DFT results

MgGeSb₂ (Pna2₁), +1% biaxial strain in the (001) plane by r2SCANh (remark: doubtful: the step to a band edge, which was taken from another method's bands, may not hold here) => theoretical smallest direct gap 1.215 eV
Sr2SnZrO6 (Amm2), at 4 GPa by rigid-ion Morse (force field) => volume 13.6 Å³ per atom
niobium(III) nitride (P6₃/mmc), on the lattice of HfN by r²SCAN (remark: without LO-TO splitting) => highest zone-center phonon frequency 619 cm⁻¹
Sn₂Si₃ (R3m), on the lattice of Ge2Si3 by GGA-PBEsol => theoretical band gap 0.00 eV
CsCl-type MgRh by r²SCAN => mean Fermi velocity 7.449 10⁵ m/s
GeSi₃ (Pmm2), at 4 GPa by GGA-PBE (remark: doubtful) => mean electron effective mass 0.32 electron masses
YCu (Pm-3m), at 4 GPa by SevenNet-0 (machine-learned potential) => volume 20.0 Å³ per atom
wurtzite SiGe (P6₃mc) by Tersoff (force field) => energy relative to the P21 structure 1.95 meV/atom
CdMn2Te3 (P3m1), +1% uniaxial strain along [0001] by MACE-MPA-0 (machine-learned potential) => energy relative to the unstrained cell 0.284 meV/atom, uniaxial stress, positive in tension 0.362 GPa
ZrSnS2Se2 (Cm), +2.4% biaxial strain in the (100) plane by r2SCAN+D3(BJ) => volume 25.4 Å³ per atom
zirconium titanate (Cmmm), +1.6% biaxial strain in the (100) plane by r²SCAN => theoretical band gap 2.36 eV [experiment: unstrained ZrTiO4 (alloy, Pbcn): band gap 3.65 eV (diffuse reflectance at room temperature)]
Al2Ga2SiO8 (C2/m), +1.6% uniaxial strain along [100], other dimensions held by PET-OMat-S (machine-learned potential) => energy relative to the unstrained cell 1.737 meV/atom, uniaxial stress, positive in tension 3.364 GPa